tellurantimony (antimony(III) telluride) was studied in HSE06+D3(BJ), where its calculated bandgap energy equals 0.19 eV. In experiments on it, the band gap is 0.3 eV (300 K).
Within vdW-DF, Cd3ZnS3Te (R3m) is found to have a lowest optical-branch frequency at the BZ center (negative for an imaginary mode) of 26.74 1/cm.
Within MACE-MPA-0 (machine-learned potential), ZnPd2Cu (No. 225) is found to have a lowest optical-branch frequency at the BZ center (negative for an imaginary mode) of 137.9 1/cm.
Within DFT (LDA), ZrPtIn (No. 194) is found to have a D(E) averaged from about 0.2 eV below to about 0.2 eV above EF of 0.468 states/eV per atom.
Within DFT-PBEsol, LuAuSi (No. 186) is found to have a bulk modulus of 118 GPa.
Rb3AuBr2 (Immm) was studied in DFT-PBEsol, where its volume equals 40.4 A^3/atom.
Within PET-OMat-S (machine-learned potential), YAgNiGe2 (No. 119) is found to have a bulk modulus of 102 GPa.
MnHgS2 (No. 156) was studied in SevenNet-0 (machine-learned potential), where its formation energy per atom equals -0.33 eV atom⁻¹.
Within PET-OMAD-S (machine-learned potential), In2Al5As4P3 (No. 160) (under biaxial strain of +0.5% in the (0001) plane) is found to have a ΔE vs. the undeformed cell of 0.537 meV/atom and an avg. in-plane stress (+ = tension) of 0.726 GPa.
Within DFT-r2SCAN, Ni5Sn (Cmmm) is found to have a volume of 11.9 A^3/atom.
Within r2SCAN+D4, K3AgCl4 (No. 65) is found to have a formation energy per atom of -1.83 eV atom⁻¹.
Within DFT (LDA), WVSi4 (No. 129) is found to have a D(E) averaged from about 0.4 eV below to about 0.4 eV above EF of 0.305 states/eV per atom.
Na2OsZnC6N6 (Fm-3m) was studied in MACE-MPA-0 (machine-learned potential), where its polycrystalline longitudinal sound velocity equals 5.730 km s⁻¹, its polycrystalline shear wave velocity equals 1.986 km s⁻¹ and its ΘD (elastic) equals 252.4 K.
Within DFT-PBEsol, Cu2Ga2Se3Te (No. 5) is found to have a G_VRH of 29.45 GPa, an isotropic Young's modulus in the Voigt–Reuss–Hill (VRH) scheme of 76.99 GPa, a Poisson's ratio νH in the Hill approximation of 0.307, a polycrystalline longitudinal sound velocity of 4.284 km s⁻¹, a polycrystalline shear wave velocity of 2.260 km s⁻¹ and a ΘD (elastic) of 265.6 K.
SbRh3 (No. 221) (under biaxial strain of +2.4% in the (001) plane) was studied in HISS, where its volume equals 15.1 A^3/atom.
Within DFT-HSE06, NaCl-type indium monotelluride (-1% [111] uniaxial strain) is found to have a lowest optical-branch frequency at the BZ center (negative for an imaginary mode) of 79.14 1/cm.
Within LAK, K2AgRhH6 (No. 164) (remark: doubtful) is found to have a harmonic average of the effective mass of holes over crystal directions of 1.226 mₑ.
AuSe2 (No. 194) was studied in rev-vdW-DF2, where its volume equals 24.9 A^3/atom.
MgAg2SiS4 (No. 111) was studied in DFT-r2SCAN, where its conduction-band effective mass equals 0.37 mₑ.
Within r2SCAN+rVV10, V2Co3 (No. 139) (P = 16 GPa) is found to have a calculated bandgap energy of 0.00 eV.
Within PET-OMAD-S+D3(BJ) (machine-learned potential), Al3PAs2 (No. 186) (-2% [1-100] uniaxial strain) is found to have a volume of 21.3 A^3/atom.
Within DFT-PBEsol, TaNbSi3As (No. 8) (remark: without LO-TO splitting) is found to have an ω_max(Γ) of 381 1/cm.
SiBr4 (I-42m) (at 1 GPa) was studied in rVV10, where its volume equals 30.1 A^3/atom. As measured, SiBr4 (P21/c) at ambient pressure has a volume of 33.91 Å³/atom (147 K, diffraction).
Within DFT-PBEsol, AgTl2TaO4 (No. 8) is found to have a conduction-band effective mass of 0.66 mₑ.
LiNaO (P4/nmm) was studied in DFT-r2SCAN, where its volume equals 12.0 A^3/atom.
InZnGaAl2 (No. 107) was studied in DFT-r2SCAN, where its volume equals 19.0 A^3/atom.
Within SevenNet-0 (machine-learned potential), SnSbO2I (No. 107) is found to have a volume of 22.4 A^3/atom.
Within r2SCAN+SOC, Mg2Pt5Cu (No. 139) is found to have a volume of 14.8 A^3/atom.
Within DFT-HSE06, Au4AgIn (C2/m) (+1.6% uniaxial strain along [001]) is found to have a D(E) averaged from about 0.2 eV below to about 0.2 eV above EF of 0.271 states/eV per atom, a ΔE vs. the undeformed cell of 1.239 meV/atom and a stress along the uniaxial loading direction (positive for tension) of 1.253 GPa.
Within DFT-PBEsol, Ba3TiSe5 (No. 140) is found to have a bulk modulus of 38 GPa.
BiTeBr (P21/m) was studied in DFT (LDA) (remark: without LO-TO splitting), where its ω_max(Γ) equals 159 1/cm. As measured, BiTeBr (ambient-pressure layered phase, BiTeI type, P3m1) has a highest zone-centre phonon of 152 cm⁻¹ (single crystal, 300 K, Raman spectroscopy).
LiSO3F (C2/m) (+1.5% biaxial strain in the (001) plane) was studied in r2SCAN+D3(BJ), where its volume equals 12.6 A^3/atom. Measurements on unstrained LiSO3F (C2/m) find a volume of 13.50 Å³/atom (diffraction).